Computed values

- lutetium copper oxide (LuCu2O4) [I41/a]: r2SCAN+U elastic shear modulus 77 GPa, Young modulus 202 GPa
- CuB6Se2 [Aea2]: r2SCAN enthalpy of formation -0.22 eV atom⁻¹
- TiO2 [Pbcn]: r2SCAN with independent particles and HSE06's gap, where absorption reaches 1 per μm absorption onset (α = 1 μm⁻¹) 4.05 eV
- V6SiC3 [P21/m]: r2SCAN bulk elastic modulus 244 GPa
- calcite-type aluminium orthoborate [R-3c], temperature: 300, grain: 20: Boltzmann equation in PET-MAD, on a structure that the potential relaxed and DFT didn't fractional contribution of the wave-like channel to κph at T = 300 K from the BTE using a machine-learning potential (MLP) 1.27 %, τ_4ph⁻¹/τ_tot⁻¹ for heat-carrying phonons at T = 300 K (machine-learned potential, Boltzmann equation) 3.4 %, Λ50 at 300 K (phonon BTE, MLIP) 36.4 nm, aa component of the lattice thermal conductivity tensor at 300 K (phonon Boltzmann equation, ML interatomic potential) 41.03 W/(m K), BTE-calculated LTC along the b axis at 300 K using a machine-learning force field (MLFF) 41.03 W/(m K), MLIP-based BTE lattice thermal conductivity along c at 300 K 39.82 W/(m K)
- KTaSe2 [P63/mmc]: r2SCAN+rVV10 magnetic moment 0.00 Bohr magnetons per atom
- W3N [R-3c], (20-25) surface: r2SCAN work function 4.38 eV
- Au2Be3 [Cmcm], (001) surface: r2SCAN work function 5.02 eV
- Ir2CoVTaMgSb3 [Cc]: Meep, on r2SCAN with the gap of HSE06 WGP ER (λ = 365 nm) 55.8 dB, TM transmittance of the wire-grid polarizer at 365 nm 56 %
- MgMn4Be10As10 [C2/m]: MS2 magnetic moment 0.00 Bohr magnetons per atom
- LiGa3N3H [P3m1]: HSE06 computed energy gap 3.40 eV
- lead lanthanum copper oxide (Pb2LaCu3O7) [Pmmm]: r2SCAN calculated density 8.28 g/cm³, energy above the lowest-energy combination of other phases 142 meV/atom, cohesive energy 4.52 eV atom⁻¹, density of states at the Fermi level 0.25 per eV per atom
- CoBe [Pm-3m], no spin: r2SCAN enthalpy of formation -0.16 eV atom⁻¹
- Hf4Rb4Ge3O16 [Pc]: r2SCANh (remark: without LO-TO splitting) highest Γ-point phonon frequency 858 cm-1
- Pb2OF2 [P42/nmc]: HSE06 volume per atom 19.9 Å³ per atom [observed: volume 19.02 Å³/atom (diffraction)]
- Bi2Al2NaKSb6 [Pmn21], temperature: 600, bands: hse06, carriers: electrons, doping: 19: phonons at Γ and the response to a field (r2SCAN+rVV10) total (electronic + ionic) dielectric constant passed to AMSET 17.0, effective polar optical phonon energy 14 meV